Computed values

According to LAK, In4AlAsSb4 (R3m) (remark: doubtful: the gap is so narrow that the bands may be crossed or inverted) has a theoretical lowest direct bandgap of 0.017 eV. At the GGA-PBEsol level, Sr3Ag2Zn2P4 (P-3m1) (-1.2% biaxial strain in the (10-10) plane) shows a cell volume per atom of 21.2 Å³/atom. At the r²SCAN+D3(BJ) level, C22F14 (C2/m) (remark: doubtful) shows a direction-averaged hole mass mh (harmonic mean) of 1.153 m0. According to vdW-DF-cx, MoAg4 (I4/mmm) has a mean density of states in a window of roughly ±0.2 eV centred on EF of 0.432 states/eV per atom. At the MGGAC level, WNiCoCu (F-43m) (remark: doubtful) shows a mean density of states in a window of roughly ±0.2 eV centred on EF of 0.282 states/eV per atom and a max. atomic spin moment ms of 1.570 μ_B. According to HSE, AgAl2S3I (Cm) has a cell length a of 12.86 Å, a cell parameter along the b axis of 3.746 Å, a lattice constant c of 7.306 Å, a density of 3.673 g/cm^3, a mean nearest-neighbor separation of 2.332 Å and a lattice angle β of the conventional cell of 98.62 °. At the PET-MAD-S 1.6+D3(BJ) (machine-learned potential) level, In2Ga3Al3As8 (P3m1) (P3m1 order with 0% unlike pairs) shows a formation energy from the elements of -0.45 eV/atom. According to BEEF-vdW, Mn6NiBi2 (P-62m) (remark: not the ground state) has a mean density of states in a window of roughly ±0.2 eV centred on EF of 0.889 states/eV per atom, a DOS spin polarization near EF of -48.43 % and a max. atomic spin moment ms of 3.751 μ_B. According to MVS, In3Ga5P5As3 (Pmm2) has a strong optical absorption onset E_onset at 10 μm⁻¹ of 2.984 eV, a reflectance at 589 nm of 28.11 %, a refractive index n (λ = 589 nm) of 3.256, a k at 589 nm of 0.031 and a k at 193 nm of 2.637. According to HSE, chalcopyrite CdGeP2 (I-42d) (+2.4% biaxial strain in the (110) plane, other dimensions held) has a theoretical E_gap of 1.40 eV. As measured, unstrained CdGeP2 (I-42d) has a band gap of 1.8 eV. According to MACE-MPA-0 (machine-learned potential), Ba3V2O6 (I4/mmm) (remark: without LO-TO splitting) has a highest Γ-point phonon frequency of 501 1/cm. At the PET-MAD-S 1.6 (machine-learned potential) level, Na2CdPb (Cmcm) shows a formation energy from the elements of -0.23 eV/atom. At the GGA-PBEsol level, Mo2CrSi6 (C222) shows a cell volume per atom of 12.8 Å³/atom. At the PET-OMAD-S (machine-learned potential) level, PtHg4Cu3 (Pmmm) (remark: without LO-TO splitting) shows a highest Γ-point phonon frequency of 158 1/cm. At the GGA-PBEsol level, RuAl2 (Fddd) shows a Voigt–Reuss–Hill shear modulus of 109.7 GPa, a VRH-averaged elastic modulus E of 273.5 GPa, a νH of 0.246, a vL (polycrystal) of 7.213 km s⁻¹, a speed of sound (shear waves, polycrystal) of 4.186 km s⁻¹ and a Debye temperature derived from elastic moduli of 577.9 K. Experimentally, it has a Debye temperature of 520 K (orthorhombic TiSi2 type, ceramic, from elastic constants, ultrasonic pulse echo). According to GGA-PBEsol, BaZn2O3 (Immm) has an εs of 26.0. According to optB86b-vdW, CB4Cl6O (R3m) has a direction-averaged hole mass mh (harmonic mean) of 4.704 m0. At the r²SCAN level, Mo3Cr2 (P4/mmm) shows a cell volume per atom of 14.0 Å³/atom. At the GGA-PBEsol level, Pt5Cu2Al7 (Cmmm) (-0.8% biaxial strain in the (001) plane) shows a cell volume per atom of 13.8 Å³/atom. At the HSE level, NaInHfF6 (P312) shows a CBM effective mass of 0.73 m0. According to LDA, NbS (P63/mmc) (started as wurtzite) has a formation energy from the elements of -0.69 eV/atom. At the GGA-PBEsol level, La2Mn4RhB4 (Fmmm) shows a mean density of states in a window of roughly ±0.4 eV centred on EF of 0.679 states/eV per atom, a DOS spin polarization near EF of -23.10 % and a max. atomic spin moment ms of 1.734 μ_B. According to rVV10, NbMoWReSe8 (Pmm2) (+1.5% biaxial strain in the (010) plane) has a mean density of states in a window of roughly ±0.4 eV centred on EF of 0.465 states/eV per atom, an E_strain of 5.013 meV per atom and a ⟨σ∥⟩ (tension positive) of 2.523 GPa. At the r²SCAN level, VMoF6 (R-3) shows a cell volume per atom of 13.1 Å³/atom.